First-principles data

CrSiTe3, Fe substituting for Cr in a sheet, 1 in 6 / HSEsol / theoretical largest energy gap near the Fermi level 0.840 eV / theoretical HOMO-LUMO gap 0.840 eV / M_tot per cell 16 μ_B / largest on-site spin moment 3.445 μ_B
WMoS4 (Cm), sheet, 1 layer / PBE+D3(BJ) / ionization potential 5.77 eV
ZrTiSi2 (#31), (100) surface, slab thickness = 7.4 Å / DFT (PBE) / average DOS within approximately ±0.2 eV of the Fermi level 0.600 states/eV per atom
Ti3SiO8 (#71) / DFT (PBEsol) / electron band mass 1.20 m0
MgBeO2 (#8) / PBE+D3(BJ) / theoretical band gap Eg 4.36 eV
YSc5N6 (#12) / DFT (r2SCAN) (remark: doubtful: it includes the strain energy of another functional's geometry) / formation enthalpy -2.13 eV per atom
GeBiSbTe4 (#160), freestanding sheet, 1 monolayer / hybrid DFT (HSE06) / theoretical direct band gap 0.844 eV [experiment: bulk GeBiSbTe4 (trigonal, R-3m): band gap 0.2 eV]
CsKSnCl6 (#216), (110) surface, slab thickness = 7.4 Å / DFT (PBE) / electron affinity 4.38 eV
SiGe3O8 (#5) / MACE-MPA-0 (machine-learned potential) / largest normal-mode wavenumber at the simulation cell's Brillouin-zone center 1015 cm^-1 / alloy formation enthalpy from the P43212 parent compounds SiO2 and GeO2 5.099 meV per atom
TaMo2S5Se (#8), freestanding sheet, 2-layer / r2SCAN+rVV10 / average DOS within approximately ±0.2 eV of the Fermi level 0.334 states/eV per atom
Ag2In5 (C2/m), neutral C interstitial, 28-atom cell / r2SCAN+SOC / average DOS within approximately ±0.4 eV of the Fermi level 0.374 states/eV per atom
IrWO5 (#38), neutral oxygen vacancy (next to 2 Ir and 1 W), periodic cell with 28 atoms / r2SCAN+rVV10 / average DOS within approximately ±0.4 eV of the Fermi level 0.298 states/eV per atom
Ga2Te3 (#9), (010) surface, slab thickness = 6.4 Å / DFT (PBE) / electron affinity 4.41 eV
alpha-CsCl, (110) surface, slab thickness = 17.2 Å / HSE06@PBE / electron affinity 0.75 eV
GaSe, neutral Ga-on-Se antisite in a sheet, 36-atom cell, Se-rich / DFT (PBEsol) / formation energy 4.21 eV
GeSe2 (#122), (110) surface, slab thickness = 8.5 Å / DFT (PBE) / average nearest-neighbor distance ⟨dNN⟩ 2.318 Å / film thickness (nucleus to nucleus) 8.742 Å / closest atom–atom distance 2.178 Å
Pb3S2Se (P-3m1), Bi substituting for Se, 1 in 4 / DFT (PBE) (remark: doubtful: it includes the strain energy of another functional's geometry) / substitutional energy 2.44 eV
ZrAs2 (#62) / DFT (PBE) / average DOS within approximately ±0.4 eV of the Fermi level 0.186 states/eV per atom
Cu, slab model of the (110) surface, roughly 8 angstroms thick / MS2 / vacuum work function 4.52 eV
RbTmS2 (#166), neutral thulium vacancy, 28-atom supercell, elemental reference states / MACE-MPA-0 (machine-learned potential) / formation energy 9.10 eV
Hf2ZrS6 (#12), freestanding sheet, 1 monolayer / GLLB-SC / theoretical direct band gap 2.416 eV
alpha-MoO3 (#62), freestanding sheet, 1 monolayer / DFT (LDA) / theoretical direct band gap 2.275 eV [experiment: MoO3 (orthorhombic alpha-MoO3, Pnma): smallest direct gap 3.2 eV (nanostructure, diffuse reflectance spectroscopy)]
AlGa2N3 (#44), (100) surface, slab thickness = 7.9 Å / DFT (PBE) / theoretical band gap Eg 1.82 eV [experiment: AlGa2N3 (alloy, P63mc): band gap 4.09 eV (film, photoluminescence peak)]
TiPdSi2 (#31) / DFT (PBE) / a-axis lattice constant 3.916 Å / unit cell dimension b 5.865 Å / unit cell dimension c 5.082 Å / D_calc 5.987 g/cm³ / average nearest-neighbor distance ⟨dNN⟩ 2.549 Å / closest atom–atom distance 2.526 Å
Ba2InBi (#38), (110) surface, slab thickness = 5.4 Å / DFT (PBE) / average nearest-neighbor distance ⟨dNN⟩ 3.382 Å / film thickness (nucleus to nucleus) 3.813 Å / closest atom–atom distance 3.149 Å
WMoAl10 (P312), Zn substituting for Al (site 3 of 5), 1 in 30 / DFT (LDA) / average DOS within approximately ±0.4 eV of the Fermi level 0.199 states/eV per atom
YSc2N3 (#139), (110) surface, slab thickness = 4.6 Å / DFT (PBEsol) / ionization potential 2.96 eV
Ga3AsSb2 (#44), (010) surface, slab thickness = 19.0 Å / r2SCAN+D4 / electron affinity 4.18 eV
BaAl2Si2O8 (#147), silicon-site gallium, 1 out of 6 / PBE+D3(BJ) (remark: doubtful: it includes the strain energy of another functional's geometry) / substitutional energy 5.83 eV
Ga2Al2SiO8 (#12) / DFT (PBEsol) (remark: without LO-TO splitting) / highest Γ-point phonon frequency 900 cm^-1
ZrTiInN (#187), (11-20) surface, slab thickness = 6.4 Å / DFT (r2SCAN) (remark: doubtful: it includes the strain energy of another functional's geometry) / E_surf 1.69 J/m2
Ti2TaWCo8 (#156) / DFT (PBE) / formation enthalpy -0.20 eV per atom